Q: What does r2SCAN+rVV10 give for monoclinic InAlS2 in C2/c, no. 15?
A: The volume per atom is 25 Å³/atom.

Q: What does r2SCAN give for cubic YAgS2 in Fd-3m, no. 227?
A: The net spin moment is 0.0 μ_B/atom.

Q: What does r2SCAN+rVV10 give for monoclinic MoTeO5 in Pc, no. 7 (no spin)?
A: The volumetric mass density is 5.16 g/cm^3 and the cohesive energy (E_coh) is 4.86 eV/atom.

Q: What does DD-r2SCANH with spin-orbit coupling give for hexagonal Rb6ZnS4 in P63mc, no. 186?
A: The computed electronic band gap is 3.8 eV.

Q: What does r2SCAN give for LiAlS2 in R-3m?
A: The volume per atom is 16 Å³/atom.

Task: estimate the r2SCAN result for trigonal Li2ZnMo2N4 in P-3m1, no. 164.
Answer: net spin moment 0.0 μ_B/atom

Task: estimate the isotropic Eliashberg theory in PBEsol result for SrPdH3 in Pm-3m.
Answer: isotropic Migdal–Eliashberg critical temperature 0.0 K

Q: What does r2SCAN+rVV10 give for orthorhombic Cs2K8U5O20 in Pmmn, no. 59?
A: The formation energy per atom is -2.9 eV/atom.

Q: What does r2SCAN give for Ca2OsH7 in Fmm2?
A: The net spin moment is 0.0 μ_B/atom.

Task: estimate the PBEsol result for tetragonal BaIr2Ge2 in I4/mmm, no. 139.
Answer: volume per atom 20 Å³/atom

Q: What does r2SCAN+rVV10 give for RbPbI3 in Pnma?
A: The volumetric mass density is 5.28 g/cm^3, the energy relative to the most stable decomposition products is -15 meV/atom and the cohesive energy (E_coh) is 2.81 eV/atom.

Q: What does r2SCAN give for triclinic SrGe2O5 in P-1, no. 2?
A: The formation energy per atom is -2.3 eV/atom.

Q: What does optB86b-vdW give for triclinic Tl3In2Cl7 in P-1, no. 2?
A: The volumetric mass density is 5.15 g/cm^3 and the energy relative to the most stable decomposition products is 71 meV/atom.

Task: estimate the r2SCAN, of the electrons alone, at long wavelengths result for anatase-type ZrO2 in I41/amd.
Answer: index of refraction 2.030 and optical birefringence 0.038
Measurements on ZrO2 (baddeleyite, P21/c) find a size of the birefringence of 0.07 (greatest minus least index). Measurements on ZrO2 (phase not stated) find a refractive index of 2.1 (at 633 nm).

Q: What does PBE give for tetragonal KHg4In6 in P4/mmm, no. 123?
A: The volumetric mass density is 7.63 g/cm^3, the energy relative to the most stable decomposition products is 52 meV/atom, the cohesive energy (E_coh) is 1.45 eV/atom and the DOS(E_F) is 0.36 per eV per atom.

Task: estimate the Boltzmann equation in PET-MAD, on a structure that the potential relaxed and DFT didn't result for monoclinic Sr3LaCu8P15 in C2/c, no. 15 (temperature: 300).
Answer: relative coherence contribution to the lattice thermal conductivity at room temperature (BTE, machine-learned potential) 25 %, four-phonon scattering fraction for heat-carrying phonons at room temperature (BTE, MLIP) 20 % and Λ_50 at room temperature (phonon BTE, MLIP) 26.1 nm

Q: What does r2SCAN give for rhombohedral K2Al2As2O7 in R-3m, no. 166?
A: The highest zone-centre vibrational wavenumber excluding the longitudinal-optical (LO) shift is 1078 cm^-1, the wavenumber of the most intense infrared absorption band is 716 cm^-1, the strength of the most intense infrared absorption line normalised to the summed strength of all lines is 58 %, the band strength A of the most intense infrared absorption is 4152 km/mol per formula unit and the total IR intensity per unit volume is 32.86 km/mol per Å³.

Q: What does HSE06 give for Na3AuO in Pm-3m?
A: The computed electronic band gap is 1.8 eV.

Task: estimate the r2SCAN result for stannite-type Cu2ZnSnS4.
Answer: volume per atom 20 Å³/atom
When Cu2ZnSnS4 (I-4) is measured, the volume is 20.02 Å³/atom (293 K, diffraction).

Task: estimate the r2SCAN result for Rh2PtIn in I4/mmm.
Answer: volume per atom 16 Å³/atom

Q: What does r2SCAN give for tetragonal CsPt2P2 in I4/mmm, no. 139?
A: The formation energy per atom is -0.6 eV/atom.

Task: estimate the r2SCAN result for cubic LiAuGe in F-43m, no. 216.
Answer: formation energy per atom -0.3 eV/atom

Q: What does HSE06 give for monoclinic NaLaPdO3 in C2/m, no. 12?
A: The net spin moment is 0.0 μ_B/atom.

Task: estimate the HSE06+D3 result for rhombohedral WMo2Te6 in R3m, no. 160.
Answer: computed electronic band gap 0.9 eV